{"compound": "tetragonal BiPb", "space_group": "P4/mmm, #123", "system": "(110) slab, 7.5 Å film", "method": "r2SCAN", "computed band gap [eV]": 0.00}
{"compound": "monoclinic MoWSe4", "space_group": "C2/m, #12", "system": "freestanding sheet, 2 layers", "observed": "Mo0.5W0.5Se2 (monolayer, P63/mmc): optical gap = 1.65 eV (monolayer, 12 K, photoluminescence)", "method": "PBE+D3(BJ)", "computed band gap [eV]": 1.15}
{"compound": "rhombohedral MoZrLi2O6", "space_group": "R3, #146", "method": "PBEsol", "computed band gap [eV]": 2.63}
{"compound": "orthorhombic CuRuBC", "space_group": "Amm2, #38", "system": "(010) slab, 3.5 Å film", "method": "rev-vdW-DF2", "computed band gap [eV]": 0.00}
{"compound": "delafossite copper indium oxide", "space_group": "R-3m, #166", "method": "PBE", "computed band gap [eV]": 0.24}
{"compound": "rock-salt yttrium antimonide", "method": "PBE", "computed band gap [eV]": 0.00}
{"compound": "LuF3", "space_group": "P-3m1", "system": "(11-20) surface, 7.7 Å film", "method": "HSE06@PBE", "computed band gap [eV]": 9.20}
{"compound": "trigonal Zn2SeTe", "space_group": "P3m1, #156", "system": "(11-20) slab, 4.2 Å film", "observed": "bulk ZnSe0.5Te0.5 (alloy, F-43m): band gap = 2.3 eV", "method": "LDA", "computed band gap [eV]": 2.86}